With r²SCAN, we obtain for ScWF6 (Fm-3m) an average volume per atom of 16.8 A^3/atom.
Calculations on RbReN3Cl5 (I4/mmm) with r2SCAN+rVV10 yield an average volume per atom of 24.5 A^3/atom.
Calculations on Li2CuGaP2 (P-4m2) with r2SCAN+rVV10 yield an average volume per atom of 14.7 A^3/atom.
With r²SCAN, we obtain for TiNiBe2 (R-3m) an average volume per atom of 10.8 A^3/atom.
Calculations on TmPtGa (P-62m) with PBE yield an average volume per atom of 19.3 A^3/atom.
With PBE, we obtain for cadmium metatantalate (CdTa2O6) (P2_1/c) an average volume per atom of 12.9 A^3/atom.
Calculations on EuLu2ZnAl2 (I4/mmm) with PBE yield an average volume per atom of 23.2 A^3/atom.
With r²SCAN, we obtain for Fe2NiPd (I4/mmm) an average volume per atom of 12.5 A^3/atom.
With r²SCAN, we obtain for La2ScAlO6 (R-3) an average volume per atom of 12.1 A^3/atom.
Calculations on Al2BiAs (I-42d) with r2SCAN+rVV10 yield an average volume per atom of 26.8 A^3/atom.
With r²SCAN, we obtain for Cu4Mn3O8 (P2/m) an average volume per atom of 12.2 A^3/atom.
With r²SCAN, we obtain for Li2EuGeO4 (I-42m) an average volume per atom of 11.6 A^3/atom.
With r2SCAN+U, we obtain for Cs2NiPdF6 (I4/mmm) an average volume per atom of 17.1 A^3/atom.
Calculations on dinickel boride (Ni2B) (I4/mcm) with PBE yield an average volume per atom of 8.8 A^3/atom. Measurements on it find a volume of 8.82 Å³/atom (diffraction).
Calculations on TmCo2ScO6 (Pmc21) with PBE yield an average volume per atom of 9.8 A^3/atom.
Calculations on YAg2Si2 (I4/mmm) with r²SCAN yield an average volume per atom of 18.4 A^3/atom.
Calculations on Cs8Co2Se6I3 (Cm) with r2SCAN+rVV10 yield an average volume per atom of 40.4 A^3/atom.
Calculations on TiCuSn (P63/mmc) with r²SCAN yield an average volume per atom of 16.6 A^3/atom.
Calculations on Sr2TiSnO6 (Fm-3m) with r2SCANh yield an average volume per atom of 12.5 A^3/atom.
With r2SCAN+rVV10, we obtain for Rb3LiBe4As4 (P-3m1) an average volume per atom of 21.7 A^3/atom.
Calculations on ZrGe3Se3S2 (P3m1) with r2SCAN+rVV10 yield an average volume per atom of 23.8 A^3/atom.
Calculations on Pd2BeSi (P2_1) with r²SCAN yield an average volume per atom of 12.7 A^3/atom.
With r²SCAN, we obtain for Cu2As2O7 (C2/m) an average volume per atom of 12.3 A^3/atom. Measurements on Cu2As2O7 (C2/c) find a volume of 12.40 Å³/atom (293 K, diffraction).
With r²SCAN, we obtain for Cs2Ni3Sb4 (Cmcm) an average volume per atom of 30.4 A^3/atom.